{"formula": "cubic Ba2BiTaO6", "xc": "r2SCAN", "calculated minimum vertical band gap [eV]": 3.000, "measured": "Ba2BiTaO6 (R-3): band gap 3.2 eV (film, 40 nm, optical absorption)"}
{"formula": "Ba3PbZr2O9", "sg": "P-3m1, #164", "xc": "HSE06", "calculated minimum vertical band gap [eV]": 4.831}
{"formula": "KRhTe2", "sg": "P-3m1", "xc": "revM06", "calculated minimum vertical band gap [eV]": 2.806}
{"formula": "NaIF6", "sg": "R-3, #148", "xc": "HSE06", "calculated minimum vertical band gap [eV]": 4.837}
{"formula": "Ba3Ti2O7", "sg": "I4/mmm, #139", "xc": "HSE06", "calculated minimum vertical band gap [eV]": 3.447}
{"formula": "InAl6Sb7", "sg": "R3m, #160", "xc": "PBEsol", "calculated minimum vertical band gap [eV]": 0.844}
{"formula": "Zn2STe", "sg": "R3m", "xc": "r2SCAN", "calculated minimum vertical band gap [eV]": 0.783}
{"formula": "HfSiC2", "sg": "Pmc21, #26", "case": "-3.6% biaxial strain parallel to (001)", "xc": "B3LYP", "calculated minimum vertical band gap [eV]": 1.441}
{"formula": "MgCd2ZnS4", "sg": "Pm", "xc": "RS-DDH", "calculated minimum vertical band gap [eV]": 3.188}
{"formula": "hafnium silicate", "sg": "P63mc, #186", "case": "cell parameters taken from TiSiO4", "xc": "r2SCAN", "calculated minimum vertical band gap [eV]": 5.452}
{"formula": "BeCdHgTe3", "sg": "Cm, #8", "xc": "HISS", "calculated minimum vertical band gap [eV]": 1.791}
{"formula": "Li2SrS2", "sg": "P-3m1, #164", "case": "cell parameters taken from Li2SrSe2", "xc": "HSE06", "calculated minimum vertical band gap [eV]": 4.275}